First-principles data

We ran DFT-HSE06 on ordered PbTe0.1S0.1Se0.8 (space group P-1) and found that its volume is 29.6 Å³/atom.
We ran DFT-PBEsol on monoclinic Pb<sub>5</sub>Se<sub>5</sub>S (space group C2/m) and found that its volume is 28.3 Å³/atom.
When orthorhombic SnSi<sub>3</sub>C<sub>2</sub>Ge<sub>2</sub> (space group Fmm2) is calculated with DFT-PBEsol, the volume is 16.3 Å³/atom.
When rocksalt InSe is calculated with DFT-PBEsol, the volume is 24.5 Å³/atom.
We ran GAM on orthorhombic CuCrSnSe<sub>4</sub> (space group Imma) and found that its volume is 24.3 Å³/atom.
When orthorhombic Ti<sub>2</sub>NbCo<sub>3</sub> (space group Imma) is calculated with PET-OMat-S (machine-learned potential), the volume is 13.4 Å³/atom.
When Zr2ZnIn (space group I4/mmm) is calculated with PET-OMat-S (machine-learned potential), the volume is 20.4 Å³/atom.
We ran PET-OMAD-S (machine-learned potential) on tetragonal YHfIr<sub>2</sub> (space group P4/mmm) and found that its volume is 18.2 Å³/atom.
We ran EAM (force field) on hexagonal Au<sub>3</sub>Ag (space group P-6m2) and found that its volume is 17.0 Å³/atom.
We ran PET-OMat-S (machine-learned potential) on Y7Ni2Te2 (space group Imm2) and found that its volume is 26.5 Å³/atom.
When tetragonal Sc<sub>4</sub>Rh<sub>5</sub>In (space group P4/mmm) is calculated with DFT-PBEsol, the volume is 16.2 Å³/atom.
We ran PET-OMat-S (machine-learned potential) on orthorhombic Ag<sub>5</sub>AuSn<sub>2</sub> (space group Amm2) and found that its volume is 20.0 Å³/atom.
We ran DFT-r2SCAN on hexagonal CsBrCl<sub>2</sub> (space group P6<sub>3</sub>/mmc) and found that its volume is 51.2 Å³/atom.
Experimentally, CuGeO3 (Pmma) has a volume of 11.98 Å³/atom (diffraction). We ran DFT-HSE06 on monoclinic CuGeO<sub>3</sub> (space group P2<sub>1</sub>/c) and found that its volume is 10.2 Å³/atom.
We ran DFT-HSE06 on Pt2Mg3 (space group C2/m) and found that its volume is 18.5 Å³/atom.
When BaSr4Ca (space group Amm2) is calculated with DFT-HSE06, the volume is 56.8 Å³/atom.
When orthorhombic ordered NbMo<sub>0.5</sub>W<sub>2.5</sub> (space group Immm) is calculated with MACE-MPA-0 (machine-learned potential), the volume is 16.4 Å³/atom.
We ran DFT-PBEsol on monoclinic Mg<sub>15</sub>Rh<sub>3</sub>Cu<sub>2</sub>Hg (space group C2/m) and found that its volume is 19.1 Å³/atom.
When tetragonal PtPd<sub>6</sub>Cd (space group P4/mmm) is calculated with DFT-r2SCAN, the volume is 15.5 Å³/atom.
When rhombohedral ordered ZnS<sub>0.5</sub>Te<sub>0.5</sub> (space group R3m) is calculated with Stillinger-Weber (force field), the volume is 24.3 Å³/atom.
When trigonal InGaSSe (space group P3m1) is calculated with HSE06+D3, the volume is 25.8 Å³/atom.
When tetragonal SrPtAl<sub>6</sub> (space group P4/mmm) is calculated with HSEsol+SOC, the volume is 19.6 Å³/atom.
When trigonal SrMgZnF<sub>6</sub> (space group P312) is calculated with CAM-B3LYP, the volume is 14.0 Å³/atom.
When InGaAsSb (space group P4mm) is calculated with DFT-PBEsol, the volume is 25.2 Å³/atom.
Experimentally, OsTe2 (Pa-3) has a volume of 21.81 Å³/atom (diffraction). When orthorhombic OsTe<sub>2</sub> (space group Pnnm) is calculated with PET-MAD-S 1.6 (machine-learned potential), the volume is 23.3 Å³/atom.
When orthorhombic Ta<sub>2</sub>V<sub>6</sub>Pd (space group Immm) is calculated with DFT-r2SCAN, the volume is 14.4 Å³/atom.
When tetragonal Sr<sub>4</sub>Rh<sub>2</sub>Au<sub>2</sub>CN (space group I4/mmm) is calculated with DFT-HSE06, the volume is 22.5 Å³/atom.
When BaO6Br2 (C2/c) is measured, the volume is 17.99 Å³/atom (diffraction). When BaO6Br2 (space group C2/c) is calculated with r²SCAN+rVV10, the volume is 17.2 Å³/atom.
We ran DFT-PBEsol on monoclinic CuBiO<sub>3</sub> (space group P2<sub>1</sub>/c) and found that its volume is 13.4 Å³/atom.
In experiments on KNbO3 (P4mm), the volume is 12.98 Å³/atom (diffraction). When rhombohedral KNbO3 (space group R3m) is calculated with DFT-PBEsol, the volume is 12.8 Å³/atom.
When rhombohedral PtPd<sub>2</sub>Te<sub>3</sub>Se<sub>3</sub> (space group R3) is calculated with r²SCAN+rVV10, the volume is 22.2 Å³/atom.
When tetragonal Sc<sub>3</sub>AuIn<sub>2</sub> (space group P4/mmm) is calculated with PET-MAD-S 1.6 (machine-learned potential), the volume is 21.4 Å³/atom.